Within HSE06+D3, C10H9N3 (P-1) is found to have an a-axis lattice constant of 7.866 angstrom, a b of 7.921 angstrom, a unit cell dimension c of 8.284 angstrom, a ρ_calc of 1.291 g/cm³, a mean nearest-neighbour distance of 1.150 angstrom and a d_min(N–first shell) of 1.157 angstrom. In experiments on C10H9N3 (P-1), a = 8.008, b = 8.161, c = 8.197 Å (single crystal, 200 K, single-crystal X-ray diffraction, on the paper's own axes).

Within hybrid DFT (HSE06), Ca2Al2O5 (Ima2) (pressurized to 8 GPa) is found to have an a-axis lattice constant of 14.18 angstrom, a b of 5.329 angstrom, a unit cell dimension c of 5.145 angstrom, a ρ_calc of 3.657 g/cm³, a mean nearest-neighbour distance of 1.896 angstrom and a d_min(O–first shell) of 1.729 angstrom. Experimentally, Ca2Al2O5 (Ima2) has a = 14.469 Å (powder, Rietveld refinement, on the paper's own axes). Experimentally, Ca2Al2O5 (Ima2) at ambient pressure has a density of 3.481 g/cm³ (X-ray density).

Mo2Ga2C (P6_3/mmc) (+1.6% strain applied along the [0001] axis) was studied in DFT (r2SCAN), where its a-axis lattice constant equals 3.033 angstrom, its unit cell dimension c equals 18.26 angstrom, its ρ_calc equals 7.837 g/cm³, its mean nearest-neighbour distance equals 2.269 angstrom, its d_min(C–first shell) equals 2.119 angstrom and its d_max from C to its first coordination shell equals 2.119 angstrom. In experiments on unstrained Mo2Ga2C (P63/mmc), a = 3.033, c = 18.081 Å.

Within DFT (r2SCAN), LaTiNO2 (I2_12_12_1) is found to have an a-axis lattice constant of 5.615 angstrom, a b of 5.631 angstrom, a unit cell dimension c of 7.784 angstrom, a ρ_calc of 6.282 g/cm³, a mean nearest-neighbour distance of 2.079 angstrom and a d_min(N–first shell) of 1.933 angstrom.

Sc2MnPt9 (I4/mmm) was studied in DFT-PBEsol (remark: not the ground state), where its a-axis lattice constant equals 5.557 angstrom, its unit cell dimension c equals 23.55 angstrom, its ρ_calc equals 17.36 g/cm³ and its mean nearest-neighbour distance equals 2.760 angstrom.

Within hybrid DFT (HSE06), Ba2ZnO3 (Immm) (+2% strain applied along the [100] axis) is found to have an a-axis lattice constant of 3.798 angstrom, a b of 4.240 angstrom, a unit cell dimension c of 13.20 angstrom, a ρ_calc of 6.064 g/cm³, a mean nearest-neighbour distance of 2.235 angstrom and a d_max from Ba to its first coordination shell of 2.846 angstrom.

Within DFT (r2SCAN), TaW3 (Immm) (under biaxial strain of -1.5% in the (100) plane) is found to have an a-axis lattice constant of 3.237 angstrom, a b of 4.452 angstrom, a unit cell dimension c of 8.930 angstrom, a ρ_calc of 18.90 g/cm³, a mean nearest-neighbour distance of 2.739 angstrom and a d_min(W–first shell) of 2.735 angstrom.

Within hybrid DFT (HSE06), Pb2Hf7O16 (R-3) is found to have an a-axis lattice constant of 6.355 angstrom, a unit cell dimension c of 26.76 angstrom, a ρ_calc of 10.22 g/cm³, a mean nearest-neighbour distance of 2.107 angstrom, a d_min(O–first shell) of 2.026 angstrom and a d_max from O to its first coordination shell of 2.746 angstrom.

Zr3AlN (Cmcm) (under biaxial strain of +0.8% in the (010) plane) was studied in DFT (r2SCAN), where its a-axis lattice constant equals 3.399 angstrom, its b equals 11.47 angstrom, its unit cell dimension c equals 9.059 angstrom, its ρ_calc equals 5.916 g/cm³, its mean nearest-neighbour distance equals 2.403 angstrom and its d_min(N–first shell) equals 2.268 angstrom. Experimentally, Zr3AlN (Cmcm) has a = 3.369, b = 11.498, c = 8.982 Å (single crystal, single-crystal X-ray diffraction, on the paper's own axes).

Within HSE06+D3, CO2-III (remark: doubtful: two programs disagree under rVV10) is found to have an a-axis lattice constant of 5.581 angstrom and a b of 4.972 angstrom.

MgPb4SSe4 (I4/m) was studied in hybrid DFT (HSE06), where its a-axis lattice constant equals 9.453 angstrom, its unit cell dimension c equals 6.091 angstrom, its ρ_calc equals 7.329 g/cm³, its mean nearest-neighbour distance equals 2.820 angstrom, its d_min(Pb–first shell) equals 2.901 angstrom and its d_max from Pb to its first coordination shell equals 3.254 angstrom.

Co9B2Ge4 (I-42m) (+4.5% strain applied along the [001] axis) was studied in DFT (r2SCAN), where its a-axis lattice constant equals 8.570 angstrom, its unit cell dimension c equals 4.458 angstrom, its ρ_calc equals 8.545 g/cm³, its mean nearest-neighbour distance equals 2.173 angstrom, its d_min(B–first shell) equals 2.114 angstrom and its d_max from B to its first coordination shell equals 2.229 angstrom.

Mn3Au11 (C2/m) was studied in DFT-PBEsol, where its a-axis lattice constant equals 9.104 angstrom, its b equals 3.950 angstrom, its unit cell dimension c equals 12.85 angstrom, its ρ_calc equals 16.92 g/cm³, its mean nearest-neighbour distance equals 2.810 angstrom and its lattice angle β of the conventional cell equals 97.81 deg.

Within DFT (r2SCAN), Ti2AlC MAX phase (-3% strain applied along the [1-100] axis) is found to have an a-axis lattice constant of 2.991 angstrom, a unit cell dimension c of 13.79 angstrom, a ρ_calc of 4.118 g/cm³, a mean nearest-neighbour distance of 2.271 angstrom, a d_min(C–first shell) of 2.069 angstrom and a d_max from C to its first coordination shell of 2.102 angstrom. When unstrained Ti2AlC (H phase, Cr2AlC type, P63/mmc) is measured, a = 3.06, c = 13.62 Å. When unstrained Ti2AlC (P63/mmc) is measured, the density is 4.11 g/cm³.

double perovskite Sr2YTaO6 (pressurized to 8 GPa) was studied in DFT (r2SCAN), where its a-axis lattice constant equals 5.727 angstrom, its b equals 5.795 angstrom, its unit cell dimension c equals 9.926 angstrom, its ρ_calc equals 6.666 g/cm³ and its mean nearest-neighbour distance equals 2.100 angstrom.

RbPbRhF6 (F-43m) was studied in hybrid DFT (HSE06), where its a-axis lattice constant equals 8.189 angstrom, its ρ_calc equals 6.164 g/cm³, its mean nearest-neighbour distance equals 2.170 angstrom, its d_min(Rh–first shell) equals 1.962 angstrom and its d_max from Rh to its first coordination shell equals 1.962 angstrom.

Within DFT (r2SCAN), Si5Ge6C (P3m1) (-0.75% strain applied along the [0001] axis) is found to have an a-axis lattice constant of 3.834 angstrom, a unit cell dimension c of 18.64 angstrom, a ρ_calc of 4.116 g/cm³, a mean nearest-neighbour distance of 2.289 angstrom, a d_min(C–first shell) of 1.999 angstrom and a d_max from C to its first coordination shell of 1.999 angstrom.

Ba2MgBi2 (Cmc2_1) was studied in DFT (r2SCAN), where its a-axis lattice constant equals 5.006 angstrom, its b equals 18.73 angstrom, its unit cell dimension c equals 8.635 angstrom, its ρ_calc equals 5.881 g/cm³ and its mean nearest-neighbour distance equals 3.197 angstrom.

CaAgF4 (I4/mcm) was studied in DFT (r2SCAN), where its a-axis lattice constant equals 5.509 angstrom, its unit cell dimension c equals 10.87 angstrom, its ρ_calc equals 4.508 g/cm³ and its mean nearest-neighbour distance equals 2.145 angstrom. Measurements on CaAgF4 (I4/mcm) find a = 5.493, c = 10.86 Å (KBrF4 type).

Within hybrid DFT (HSE06), SrPbH2O2ClBr (P3m1) (+1.6% strain applied along the [11-20] axis) is found to have an a-axis lattice constant of 4.195 angstrom, a unit cell dimension c of 10.27 angstrom, a ρ_calc of 4.660 g/cm³, a mean nearest-neighbour distance of 1.829 angstrom, a d_min(Pb–first shell) of 2.503 angstrom and a d_max from Pb to its first coordination shell of 2.533 angstrom.

Within hybrid DFT (HSE06), CaSiF6 (R-3) (-1% strain applied along the [0001] axis) (remark: doubtful: the pseudopotential, basis or grid may have caused an error) is found to have an a-axis lattice constant of 5.540 angstrom and a ρ_calc of 2.520 g/cm³. In experiments on unstrained CaSiF6 (R-3), a = 5.35, c = 13.583 Å (laboratory powder X-ray diffraction). In experiments on unstrained CaSiF6 (phase not stated), the density is 2.66 g/cm³ (291 K).

Within DFT-PBE, YMn2Ni3 (P6/mmm) is found to have an a-axis lattice constant of 8.843 angstrom and a unit cell dimension c of 3.968 angstrom.

Cu2NbVO6 (R3) (-1.5% strain applied along the [0001] axis) was studied in DFT (r2SCAN), where its a-axis lattice constant equals 5.107 angstrom, its unit cell dimension c equals 13.94 angstrom, its ρ_calc equals 5.807 g/cm³, its mean nearest-neighbour distance equals 1.890 angstrom, its d_min(Cu–first shell) equals 2.040 angstrom and its d_max from Cu to its first coordination shell equals 2.279 angstrom.

MoSe2 (P-6m2) (pressurized to 1.5 GPa) was studied in HSE06+D3, where its a-axis lattice constant equals 3.244 angstrom, its unit cell dimension c equals 6.940 angstrom, its ρ_calc equals 6.664 g/cm³, its mean nearest-neighbour distance equals 2.500 angstrom, its d_min(Se–first shell) equals 2.500 angstrom and its d_max from Se to its first coordination shell equals 2.500 angstrom. Measurements on MoSe2 (hexagonal, P63/mmc) at ambient pressure find a density of 6.9 g/cm³ (298 K).

NbW3SSe7 (P3m1) was studied in r2SCAN+D3(BJ), where its a-axis lattice constant equals 3.319 angstrom, its unit cell dimension c equals 25.81 angstrom, its ρ_calc equals 8.290 g/cm³, its mean nearest-neighbour distance equals 2.526 angstrom, its d_min(Nb–first shell) equals 2.568 angstrom and its d_max from Nb to its first coordination shell equals 2.568 angstrom.

Within DFT-PBEsol, NaMnO2 (P2/c) is found to have an a-axis lattice constant of 2.833 angstrom, a b of 6.292 angstrom, a unit cell dimension c of 5.539 angstrom, a ρ_calc of 4.293 g/cm³, a mean nearest-neighbour distance of 2.013 angstrom and a lattice angle β of the conventional cell of 120.5 deg. In experiments on NaMnO2 (β, Pmmn), the density is 4.2 g/cm³.

Within DFT-PBEsol, BaVNiP2 (I-4m2) (under biaxial strain of -2% in the (001) plane) is found to have an a-axis lattice constant of 3.785 angstrom, a unit cell dimension c of 12.77 angstrom, a ρ_calc of 5.610 g/cm³, a mean nearest-neighbour distance of 2.487 angstrom, a d_min(Ba–first shell) of 3.287 angstrom and a d_max from Ba to its first coordination shell of 3.785 angstrom.

Within hybrid DFT (HSE06), Ag3InP2O8 (C2/m) (under biaxial strain of -1.5% in the (001) plane) is found to have an a-axis lattice constant of 8.628 angstrom, a b of 5.467 angstrom, a unit cell dimension c of 7.572 angstrom, a ρ_calc of 5.858 g/cm³, a mean nearest-neighbour distance of 1.731 angstrom and a d_min(O–first shell) of 1.512 angstrom.

Within DFT-PBEsol, YMnFeSi2 (F222) (at 6 GPa) is found to have an a-axis lattice constant of 5.364 angstrom, a b of 9.875 angstrom, a unit cell dimension c of 16.18 angstrom, a ρ_calc of 5.948 g/cm³, a mean nearest-neighbour distance of 2.399 angstrom and a d_min(Fe–first shell) of 2.258 angstrom.

Within HSE06+D3, H6SeSBr2 (R3m) (-1% biaxial strain in the (0001) plane) is found to have an a-axis lattice constant of 5.498 angstrom, a unit cell dimension c of 18.96 angstrom, a ρ_calc of 2.779 g/cm³, a mean nearest-neighbour distance of 1.607 angstrom, a d_min(Br–first shell) of 2.226 angstrom and a d_max from Br to its first coordination shell of 2.263 angstrom.

Within DFT (r2SCAN), In4P2AsSb (Pmm2) is found to have an a-axis lattice constant of 4.324 angstrom, a b of 8.654 angstrom, a unit cell dimension c of 6.110 angstrom, a ρ_calc of 5.214 g/cm³ and a mean nearest-neighbour distance of 2.619 angstrom.

Within hybrid DFT (HSE06), KTlI2 (R-3m) is found to have an a-axis lattice constant of 5.042 angstrom, a unit cell dimension c of 24.78 angstrom, a ρ_calc of 4.542 g/cm³ and a mean nearest-neighbour distance of 3.568 angstrom.